Within r2SCAN meta-GGA, Na23Nb8O32 in Cm, monoclinic (remark: the magnetic order is undecided) is found to have a maximum local magnetic moment of 0.45 μ_B, a magnetization of 0.01 T and an energetic preference for ferromagnetism over the lowest-lying alternative ordering of 0.0 meV per magnetic atom.
Pr3Fe2Sb6 in P2/c, monoclinic was studied in r2SCAN meta-GGA (remark: 4f moments left out), where its maximum local magnetic moment equals 2.96 μ_B, its magnetization equals 0.00 T, its magnitude of the spin polarisation P at the Fermi energy equals 0.00 % and its energetic preference for ferromagnetism over the lowest-lying alternative ordering equals -93 meV per magnetic atom.
Mg2Ni3O6 in C2/m, monoclinic was studied in HSE06 hybrid DFT (remark: the magnetic order is undecided), where its maximum local magnetic moment equals 1.69 μ_B, its magnetization equals 0.00 T and its energetic preference for ferromagnetism over the lowest-lying alternative ordering equals -1 meV per magnetic atom.
Within HSE06 hybrid DFT, wolframite-type NiMoO4 in P2/c is found to have a maximum local magnetic moment of 1.71 μ_B, a magnetization of 0.00 T and an energetic preference for ferromagnetism over the lowest-lying alternative ordering of -10 meV per magnetic atom. When NiMoO4 (C2/m) is measured, the ordered moment is 1.45 μB (for Ni, 1.5 K, neutron powder diffraction).